First-principles data

TiCr5In2 [P-4m2] by PET-OMat-S (machine-learned potential) -> bulk modulus 105 GPa
LiCd2AlSe4 [I-4] by HSE -> bulk modulus 45 GPa
HgCs4P2 [R-3m, #166] by vdW-DF-cx -> bulk modulus 20 GPa
Al2Ti6C [Fm-3m, #225] by SevenNet-0 (machine-learned potential) -> bulk modulus 124 GPa
ZrIn2C [P6_3/mmc, #194] by HSE -> bulk modulus 86 GPa
Au2BaGe [P6_3/mmc, #194] by SevenNet-l3i5 (machine-learned potential) -> bulk modulus 56 GPa
Mg2HgZnTe4 [P3m1] by SevenNet-0 (machine-learned potential) -> bulk modulus 36 GPa
PdMn4Sc5 [P4/mmm, #123] by MACE-MPA-0 (machine-learned potential) -> bulk modulus 63 GPa
Cu3IrAl8 [Pm-3m] by GGA-PBEsol -> bulk modulus 111 GPa
CoFeMn8Ti10 [I4/mmm, #139] by GGA-PBEsol -> bulk modulus 201 GPa
Al4CoPt2 [P4/mmm, #123] by HISS -> bulk modulus 161 GPa
HfTi3CN3 [P4/mmm, #123] by GFN1-xTB (tight binding) -> bulk modulus 223 GPa
Ni2RuW [I4/mmm, #139] by PET-OMat-S (machine-learned potential) -> bulk modulus 253 GPa
Pd7Zr [Fm-3m, #225], at 3 GPa by GGA-PBEsol -> bulk modulus 214 GPa
MoInNaF6 [P312, #149] by GGA-PBEsol -> bulk modulus 23 GPa
Pd3ScCd2 [P4/mmm, #123], keeping the Mg2ScPd3 lattice by r²SCAN -> bulk modulus 153 GPa
In2HgS4 [I-4, #82] by GGA-PBEsol -> bulk modulus 30 GPa
Ga3Nb2Si [Fddd, #70] by SevenNet-0 (machine-learned potential) -> bulk modulus 173 GPa
Ni3Pt4Co [I4/mmm, #139] by SevenNet-0 (machine-learned potential) -> bulk modulus 238 GPa
wurtzite HgS [P6_3mc, #186] by vdW-DF3-opt1 -> bulk modulus 58 GPa; vs measured: HgS (phase not stated): bulk modulus = 68.6 GPa
PdGa [Pm-3m] by HSE -> bulk modulus 144 GPa
AlW6Nb [R-3m, #166] by GGA-PBEsol -> bulk modulus 272 GPa
ZnV2CrN [P4/mmm, #123], keeping the CrFe2ZnN lattice by SevenNet-0 (machine-learned potential) -> bulk modulus 352 GPa
Ti6C5O [C2/m, #12] by SevenNet-0 (machine-learned potential) -> bulk modulus 257 GPa
CsGeO6Br [P312, #149], keeping the CsGeO6I lattice by r²SCAN -> bulk modulus 49 GPa
MnSrCl4 [P2/m, #10] by rev-vdW-DF2 -> bulk modulus 19 GPa
ordered CdS0.5Se0.25Te0.25 [P3m1, #156] by PET-MAD-S 1.6 (machine-learned potential) -> bulk modulus 50 GPa
ordered Mg0.5Cd0.5S [P-4m2, #115] by GGA-PBEsol -> bulk modulus 60 GPa
MgCdPt3Si [R3m] by PET-OMAD-S (machine-learned potential) -> bulk modulus 165 GPa
B20 FeSi by GGA-PBEsol -> bulk modulus 239 GPa; vs measured: bulk modulus = 172 GPa (B20, powder, X-ray diffraction in multianvil apparatus)
Au2Yb [Fd-3m, #227] by GGA-PBEsol -> bulk modulus 103 GPa
BaSrPb4O6 [Amm2] by SevenNet-l3i5 (machine-learned potential) -> bulk modulus 35 GPa